Calculated properties

According to HISS, CuIrO$_4$ (Cmmm) has a magnetic moment per atom of 0.33 μB/atom. According to PET-MAD-S 1.6 (machine-learned potential), ordered ZnS$_{0.25}$Se$_{0.5}$Te$_{0.25}$ (Pmm2) has a formation energy of -0.82 eV atom⁻¹. At the rSCAN level, pyrite-type silicon diphosphide shows a formation energy of -0.14 eV atom⁻¹. At the PET-OMAD-S+D3(BJ) (machine-learned potential) level, AlO (Imm2) (-2% biaxial strain in the (010) plane) shows an E$_{strained}$ − E$_{unstrained}$ of 8.884 meV per atom and a mean biaxial stress (tension positive) of -4.984 GPa. According to vdW-DF-C09, MoCaF$_6$ (Fm$\bar{3}$m) has a formation energy of -3.11 eV atom⁻¹. According to SCAN, CTe2 (P42/mnm) (at 2 GPa) has a calculated minimum vertical band gap of 0.629 eV. At the SevenNet-l3i5 (machine-learned potential) level, AuNi$_4$La$_2$Si$_3$ (P$\bar{4}$m2) shows a mean atomic volume of 16.6 Å³ per atom. According to optB88-vdW, Ag$_2$SrS$_2$ (I4/mmm) has a θ$_D$^el of 215.1 K. According to GGA-PBEsol, zinc cyanamide (P6$_3$/mmc) has a C$_{33}$ of 414.0 GPa, a C$_{44}$ of 6.62 GPa and a ν (Hill average) of 0.393. According to HSEsol, tungsten (-0.5% uniaxial strain along [110]) has a calculated E$_g$ of 0.00 eV. As measured, unstrained W (Im-3m) has a band gap of 0 eV (a metal, no gap). At the HSE level, Nb2MoS4Se2 (P-6m2) shows a calculated E$_g$ of 0.00 eV. At the HSE level, gamma-silicon nitride (+0.8% uniaxial strain along [110]) shows a mean atomic volume of 8.2 Å³ per atom. Measurements on unstrained Si3N4 (P63/m) find a volume of 10.39 Å³/atom (150 K, diffraction).